At the PET-OMat-S (machine-learned potential) level, hexagonal Ti3Co3Ge2Si [P-62m] (remark: without LO-TO splitting) shows a top zone-centre optical mode of 400 cm⁻¹.
According to PBEsol, monoclinic YScTa2O8 [P2] (-1.6% biaxial strain in the (001) plane) has an atomic volume of 11.8 Å³ per atom.
According to PBE, monoclinic Y3Sc4AlN8 [Pm] has an average distance from the Al site to its 6 nearest neighbors of 2.262 Å.
At the LDA level, CsCl-type iron monoaluminide (+1.6% biaxial strain in the (001) plane, other dimensions held) shows a net magnetization of 0.36 μB per atom.
According to r2SCAN, orthorhombic HfTi2ZrSi4 [Pmmm] (on the lattice of HfTi2VSi4) has an average nearest-neighbor distance of 2.597 Å and an average distance from the Zr site to its 12 nearest neighbors of 2.777 Å.
At the PBE level, TiVGe4 [F222] shows a density of states within about 0.2 eV of the Fermi energy of 0.424 states/eV per atom.
At the SCAN level, vacancy-ordered double perovskite cesium hexabromostannate shows a theoretical minimum direct band gap of 1.751 eV.
At the HSE06@PBE level, rhombohedral ordered SnS1.25Se0.75 [R3m] (-0.8% biaxial strain in the (0001) plane) shows a theoretical minimum direct band gap of 1.147 eV. As measured, unstrained SnS1.25Se0.75 (alloy, P-3m1) has an optical gap of 1.71 eV (300 K, piezoreflectance).
According to PBEsol, monoclinic Sc3YAl2N6 [C2/m] has a CBM effective mass of 0.22 m_e.
According to rev-vdW-DF2, trigonal AuBNBr [P3m1] (on the lattice of AuBNCl) (remark: doubtful) has a density of states within about 0.2 eV of the Fermi energy of 0.259 states/eV per atom.
At the revPBE level, AgAuY2O4 [P-6m2] shows a CBM effective mass of 0.74 m_e.
At the PBE level, monoclinic NaScBi2As2 [Pm] (on the lattice of NaScBi2Sb2) (remark: doubtful) shows a DOS(EF) of 0.567 states/eV per atom.